With PBE+D3(BJ), we obtain for hexagonal tungsten dioxide in P6₃/mmc a density of 10.36 g/cm³, a mean distance to the nearest neighbour of 2.045 Å, a lattice constant a of 2.824 Å, a lattice constant c of 10.02 Å and a mean distance from the W site to its 6 nearest neighbours of 2.045 Å. Experimentally, WO2 (monoclinic, P21/c) has a density of 10.8 g/cm³ (298 K).
With PBE+D3(BJ), we obtain for AlP3N4 in P-6m2 a density of 3.200 g/cm³, a mean distance to the nearest neighbour of 1.803 Å, a lattice constant a of 3.112 Å, a lattice constant c of 10.88 Å and a mean distance from the P site to its 3 nearest neighbours of 1.805 Å.
With GGA-PBE, we obtain for cubic platinum silicide in P2₁3 a density of 12.17 g/cm³, a mean distance to the nearest neighbour of 2.463 Å, a lattice constant a of 4.957 Å and a mean distance from the Pt site to its 13 nearest neighbours of 2.913 Å. Experimentally, PtSi (orthorhombic, Pnma) has a density of 12.4 g/cm³ (298 K).
Calculations on C14 ScFe2 in P63/mmc (spins alternating (11-20) planes) with GGA-PBEsol yield a density of 6.688 g/cm³ and a mean distance to the nearest neighbour of 2.501 Å.
With GGA-PBE, we obtain for Ba3CdV2O9 in P-3m1 a density of 6.163 g/cm³, a mean distance to the nearest neighbour of 2.093 Å, a lattice constant a of 5.777 Å, a lattice constant c of 7.180 Å and a mean distance from the V site to its 6 nearest neighbours of 1.946 Å.
With GGA-PBE, we obtain for BaMgGe in P4/nmm a density of 4.457 g/cm³, a mean distance to the nearest neighbour of 3.067 Å, a lattice constant a of 4.689 Å, a lattice constant c of 7.937 Å and a mean distance from the Mg site to its 4 nearest neighbours of 2.865 Å. When it is measured, the density is 4.54 g/cm³ (anti-PbFCl type, directly measured density) and a = 4.64, c = 7.92 Å (anti-PbFCl type).
Calculations on baddeleyite-type hafnium dioxide with GGA-PBE yield a density of 9.953 g/cm³, a mean distance to the nearest neighbour of 2.078 Å, a lattice constant a of 5.143 Å, a lattice constant b of 5.194 Å, a lattice constant c of 5.334 Å and a β of the conventional cell of 99.59 °. As measured, it has a density of 10.108 g/cm³ (monoclinic, baddeleyite type, 298 K, X-ray density) and a = 5.116, b = 5.172, c = 5.295 Å (on the paper's own axes).
With GGA-PBEsol, we obtain for trigonal EuGeN₂ in P3m1 a density of 6.830 g/cm³, a mean distance to the nearest neighbour of 1.988 Å, a lattice constant a of 3.471 Å, a lattice constant c of 5.886 Å and a mean distance from the Ge site to its first shell of neighbours of 1.809 Å.
With DFT-LDA, we obtain for cuprite-type Ag2O in Pn-3m a density of 7.673 g/cm³, a mean distance to the nearest neighbour of 2.012 Å, a lattice constant a of 4.646 Å and a mean distance from the Ag site to its 2 nearest neighbours of 2.012 Å. Measurements on Ag2O (Pn-3m) find a density of 7.143 g/cm³ and a = 4.734 Å (cuprite type).
With GGA-PBEsol, we obtain for rhombohedral Al₅PAsSb₃ in R3m a density of 3.852 g/cm³, a mean distance to the nearest neighbour of 2.517 Å, a lattice constant a of 4.192 Å, a lattice constant c of 51.52 Å and a mean distance from the Al site to its 4 nearest neighbours of 2.573 Å.
With rVV10, we obtain for hexagonal RuNbS₄ in P6̄m2 a density of 4.669 g/cm³, a mean distance to the nearest neighbour of 2.454 Å, a lattice constant a of 3.358 Å, a lattice constant c of 11.73 Å and a mean distance from the Ru site to its 6 nearest neighbours of 2.408 Å.
Calculations on rhombohedral ZrCoGe₂Si₂ in R3m with GGA-PBE yield a density of 5.864 g/cm³, a mean distance to the nearest neighbour of 2.412 Å, a lattice constant a of 3.751 Å, a lattice constant c of 24.51 Å and a mean distance from the Zr site to its 8 nearest neighbours of 2.850 Å.